We ran DFT-r2SCAN on Nb3Ru6MnFe2 (space group #71) and found that its magnetic moment is 1.18 μB/atom. We ran DFT-r2SCAN on CaFe2Si2 (space group #139) (-2% axial strain in the [100] direction) and found that its magnetic moment is 0.80 μB/atom. We ran DFT-r2SCAN on FeAsSiO (space group #99) (remark: not the ground state) and found that its magnetic moment is 0.00 μB/atom. When Al6MoWCo4 (space group I4/mmm) is calculated with AM05, the magnetic moment is 0.00 μB/atom. When HfVS2Te2 (space group #187) (in the HfMoS2Te2 lattice) is calculated with r²SCAN+rVV10, the magnetic moment is 0.17 μB/atom. Experiment gives Co0.75Mn0.25 (alloy, Fm-3m) a saturation moment per atom of 0.5 μB (magnetisation). We ran r²SCAN+rVV10 on MnCo3 (space group #221) and found that its magnetic moment is 2.24 μB/atom. When Ba2MoZnN (space group #123) is calculated with BEEF-vdW, the magnetic moment is 0.34 μB/atom. We ran optB88-vdW+U on CdMnS2 (space group #25) (remark: not the ground state) and found that its magnetic moment is 1.25 μB/atom. In experiments on Co2B (I4/mcm), the saturation moment per atom is 0.507 μB (printed per 3d atom). We ran DFT-r2SCAN on Co2B (space group I4/mcm) and found that its magnetic moment is 0.88 μB/atom. We ran vdW-DF-cx on CoPdNi4 (space group #216) (remark: doubtful) and found that its magnetic moment is 0.76 μB/atom. When unstrained TiFeCoSi (F-43m) is measured, the saturation moment per atom is 0.3108 μB (magnetometry). We ran WC on TiFeCoSi (space group #216) ((001) in-plane biaxial strain of +0.75%) and found that its magnetic moment is 0.25 μB/atom. When Cd5NiO6 (space group #12) is calculated with HISS, the magnetic moment is 0.17 μB/atom. When inverse Heusler Mn2RuSn (space group #216) is calculated with optPBE-vdW, the magnetic moment is 1.77 μB/atom. We ran DFT-r2SCAN on Ru2Co3Ag (space group #123) and found that its magnetic moment is 1.07 μB/atom. When TiPt2Se4Te2 (space group #164) (-2% axial strain in the [11-20] direction) is calculated with HSE06+D3(BJ), the magnetic moment is 0.03 μB/atom. When PtNi5 (space group P-6m2) (-1.5% biaxial strain in the (0001) plane) is calculated with PBEsol+SOC, the magnetic moment is 0.57 μB/atom. We ran OFR2 on WFe2Ni (space group I4/mmm) and found that its magnetic moment is 0.75 μB/atom. We ran DFT-PBEsol on TiMn7Ge4 (space group #12) and found that its magnetic moment is 0.62 μB/atom. We ran DFT (LDA) on Mg3Mn3Se4Te2 (space group #156) ((0001) in-plane biaxial strain of +1%) (remark: not the ground state) and found that its magnetic moment is 1.25 μB/atom. We ran DFT (LDA) on CaIr2O6 (space group P-31m) (on the lattice of BaIr2O6) and found that its magnetic moment is 0.22 μB/atom. We ran optB88-vdW on CaRuO4 (space group #88) ((001) in-plane biaxial strain of -0.5%) and found that its magnetic moment is 0.00 μB/atom. We ran DFT-r2SCAN on CoNi3Cu8 (space group P-3m1) and found that its magnetic moment is 0.27 μB/atom. When LiFeZr2O6 (space group #146) is calculated with OFR2, the magnetic moment is 0.50 μB/atom. When Fe3Co4Ge (space group #123) (P = 2 GPa) is calculated with DFT (LDA), the magnetic moment is 1.77 μB/atom. When Ti2CuPd5 (space group I4/mmm) (-3.6% biaxial strain in the (001) plane) is calculated with HSEsol, the magnetic moment is 0.15 μB/atom. When Fe2PbO4 (space group #227) is calculated with v2-sregTM (remark: not the ground state), the magnetic moment is 1.31 μB/atom. Experimentally, unstrained Fe3Ge (cubic, Pm-3m) has a saturation moment per atom of 1.65 μB. When Fe3Ge (space group Pm-3m) (+0.8% biaxial strain in the (001) plane) is calculated with DFT-HSE06, the magnetic moment is 2.13 μB/atom. We ran DFT-PBEsol on Cu2PtNi (space group #47) (in the Ru2PtNi lattice) and found that its magnetic moment is 0.02 μB/atom. We ran DFT-PBEsol on BaCo2O6 (space group #162) and found that its magnetic moment is 0.44 μB/atom. We ran OFR2 on Na2RuBr6 (space group Fm-3m) and found that its magnetic moment is 0.22 μB/atom. We ran rVV10 on ordered TaReS3.5Se0.5 (space group #156) and found that its magnetic moment is 0.06 μB/atom. We ran DFT-HSE06 on Li2ReBr5Cl (space group #1) (remark: not the ground state) and found that its magnetic moment is 0.33 μB/atom.